With WC, we obtain for H2MnFeO4 (Pmc21) a net spin moment of 0.12 μB/atom. With DFT (PBEsol), we obtain for SrTi2SnS6 (P4/mmm) (under an applied pressure of 2 GPa) a unit-cell parameter a of 4.662 Å, a c of 9.326 Å, a calculated density of 4.051 g cm⁻³, an average nearest-neighbor distance of 2.521 Å, a d_min(Sn–first shell) of 3.264 Å and a maximum distance from Sn to its first-shell neighbors of 3.296 Å. With DFT (r2SCAN), we obtain for Ba2BiNbO6 (P4/mmm) (at 7.5 GPa) a unit-cell parameter a of 4.221 Å, a c of 8.417 Å, a calculated density of 7.447 g cm⁻³, an average nearest-neighbor distance of 2.221 Å, a d_min(Nb–first shell) of 1.909 Å and a maximum distance from Nb to its first-shell neighbors of 2.110 Å. With DFT (PBEsol), we obtain for GaLuO3 (C2/m) an average electron effective mass of 0.34 m0. Calculations on Mg2CeLa (Fm-3m) (+0.5% (001) biaxial strain) with r²SCAN+rVV10 yield a net spin moment of 0.28 μB/atom. Measurements on InP (P63mc) find a band gap of 1.42 eV (nanostructure, 300 K, photoluminescence). Calculations on wurtzite InP with hybrid DFT (HSE06) yield a calculated Eg^dir of 1.284 eV. Calculations on Ni2GaAl2 (P3m1) with PET-MAD-S 1.6 (machine-learned potential) yield a volume per atom of 13.5 Å^3/atom. Calculations on KV4Ni3O12 (R-3) with PBE+U yield a max. atomic spin moment ms of 1.770 μB. With DFT (PBE), we obtain for ScAlP2 (P3m1) a formation energy from the elements of -0.76 eV atom⁻¹. Calculations on cubic PbTiO3 (Pm-3m) with hybrid DFT (HSE06) yield a calculated electronic band gap of 2.70 eV. With DFT (LDA), we obtain for Pb2AlNbO6 (Pmm2) (-0.75% (001) biaxial strain) a volume per atom of 11.8 Å^3/atom. Calculations on InGaAlN3 (Cm) with SevenNet-0 (machine-learned potential) yield a GH of 78.27 GPa and a VRH-averaged elastic modulus E of 202.8 GPa. Calculations on Ba2LaSbO6 (C2/m) with PW91 yield a calculated Eg^dir of 4.085 eV. Calculations on a sheet of TaNbMo2Se8 with DFT (LDA) yield an electron work function of 5.73 eV. Measurements on LiNbO3 (R3c) find a band gap of 3.76 eV (powder, diffuse reflectance). With HSE06@PBE, we obtain for ferroelectric LiNbO3 (R3c) a calculated electronic band gap of 5.52 eV. Calculations on B1 HfC (strained +2.25% in shear between [001] and [110]) with vdW-DF2 (remark: without LO-TO splitting) yield a highest-frequency Γ mode without LO–TO splitting of 389 cm⁻¹.